Calculated properties

aluminum diboride (AlB2) [P6/mmm, hexagonal] / GGA-PBEsol / N(E) within ~0.2 eV of E_F: 0.123 states/eV per atom
ordered Ga0.5Al0.25In0.25As0.25Sb0.75 [Cm, monoclinic] / LDA / formation enthalpy: -0.15 eV atom⁻¹
Mo [Fm-3m] / GGA-PBE / N(E) within ~0.2 eV of E_F: 1.262 states/eV per atom / ⟨v_F⟩: 5.397 10⁵ m/s
spinel cadmium chromium selenide [Fd-3m, cubic] / LDA / largest on-site spin moment: 3.252 μ_B
Ga2AlPAs2 [P3m1], +0.75% biaxial strain in the (11-20) plane / r²SCAN / mean atomic volume: 22.2 Å^3/atom
AlB2-type HfB2 [P6/mmm], +1.6% biaxial strain in the (0001) plane / PW91 / wavenumber of the lowest-lying optical phonon at the Brillouin zone centre (negative if imaginary): 425.8 cm⁻¹
MgBiSbSe4 [C2/m], -1% uniaxial strain along [100] / GGA-PBEsol / computed band gap: 0.97 eV
Au2AgSn2 [P3m1, trigonal] / RPBE / computed band gap: 0.00 eV
WS2, sheet / GGA-PBE / wavenumber of the lowest-lying optical phonon at the Brillouin zone centre (negative if imaginary): 286.8 cm⁻¹
RuAl2 [I4/mmm, tetragonal] / GGA-PBE / formation enthalpy: -0.67 eV atom⁻¹
rutile tungsten dioxide / LDA / ρ: 11.06 g/cm^3 / mean nearest-neighbour distance: 1.956 Å / a: 4.933 Å / unit-cell parameter c: 2.665 Å / ⟨d_NN⟩ (W site, 6-fold coordination): 2.005 Å [measured: WO2 (P21/c): density = 11.05 g/cm³]
AsTaO4 [Cmmm] / GGA-PBEsol / mean atomic volume: 12.0 Å^3/atom
tantalum nitride (TaN) [P63mc, hexagonal], P = 8 GPa / GGA-PBE / mean atomic volume: 12.7 Å^3/atom [measured: TaN (P6/mmm) at ambient pressure: volume = 11.28 Å³/atom (diffraction)]
M'-type yttrium tantalate, P = 15 GPa / MS2 / m_h* (harmonic average over directions): 1.842 mₑ
La2MoFeGe2 [P-4m2, tetragonal] / SevenNet-0 (machine-learned potential) (remark: doubtful: it relaxed to a cell whose proportions differ from the given one's by over 8%) / bulk modulus: 61 GPa
rhodium aluminide (RhAl) [Pm-3m, cubic], lattice parameters set to CoAl values / MACE-MPA-0 (machine-learned potential) / longitudinal sound velocity v_l (polycrystalline): 8.201 km s⁻¹ / speed of sound (shear waves, polycrystal): 4.487 km s⁻¹ / θ_D from the mean sound velocity: 658.4 K
alpha-cristobalite SiO2 [P43212], +1% uniaxial strain along [110] / non-SCC DFTB (tight binding) / mean atomic volume: 13.7 Å^3/atom [measured: unstrained SiO2 (P41212): volume = 14.35 Å³/atom (diffraction)]
AuBr [P42/ncm] / PBE+D3 / mean atomic volume: 27.1 Å^3/atom [measured: volume = 28.02 Å³/atom (diffraction)]
zincblende gallium arsenide, under biaxial strain of +1.5% in the (110) plane / GGA-PBE / ρ: 4.945 g/cm^3 / mean nearest-neighbour distance: 2.499 Å / shortest As–neighbor distance in the first coordination shell: 2.499 Å / d_max from As to its first coordination shell: 2.517 Å / out-of-plane strain ε_⊥ for the (110) orientation: -0.685 % [measured: unstrained GaAs (F-43m): density = 5.32 g/cm³ (semi-insulating)]
NaBaIn2GaP4 [P-42m, tetragonal], uniaxially strained by -4.5% along [001] / GGA-PBE / a: 6.598 Å / unit-cell parameter c: 5.816 Å / ρ: 3.827 g/cm^3 / mean nearest-neighbour distance: 2.627 Å / shortest Na–neighbor distance in the first coordination shell: 2.564 Å / d_max from Na to its first coordination shell: 2.564 Å
ordered SnS0.8Se0.2 [Immm, orthorhombic], under biaxial strain of -1% in the (001) plane / GGA-PBE / E(ε) − E(0): 1.718 meV per atom / average in-plane stress (tensile positive): -1.047 GPa
GeZr2O6 [C2, monoclinic] / GGA-PBE / mean atomic volume: 21.4 Å^3/atom
Nb3MoS8 [Pmm2, orthorhombic], uniaxially strained by +2% along [001] / vdW-DF-C09 (remark: doubtful) / N(E) within ~0.4 eV of E_F: 0.578 states/eV per atom
TiSiC2 [P63mc, hexagonal] / GGA-PBEsol / bulk modulus: 186 GPa
InGaSbAs [R3m] / SevenNet-0 (machine-learned potential) / formation enthalpy: -0.18 eV atom⁻¹
ordered AlP0.75As0.25 [Amm2, orthorhombic], lattice parameters set to Ga4P3As values / r²SCAN / m_h* (harmonic average over directions): 0.331 mₑ
TaWRu2 [Pmmm, orthorhombic] / GGA-PBEsol / bulk modulus: 297 GPa
HfZr3N4 [C2/m], -2.4% uniaxial strain along [100] / vdW-DF-cx / N(E) within ~0.4 eV of E_F: 0.293 states/eV per atom
CsLaCl4 [R-3m, rhombohedral], lattice parameters set to CsLuCl4 values / GGA-PBEsol / bulk modulus: 39 GPa
CaHfS3 [P3m1] / GW (G0W0 from PBE) / computed smallest valence-to-conduction band gap at the same k-point: 2.525 eV
InFeO3 [Pm-3m] / HSEsol / largest on-site spin moment: 4.006 μ_B
cesium thallium trichloride (CsTlCl3) [Fm-3m, cubic], under biaxial strain of -3% in the (001) plane / GLLB-SC / computed band gap: 1.21 eV [measured: unstrained CsTlCl3 (perovskite): optical gap = 2.5 eV (approximate)]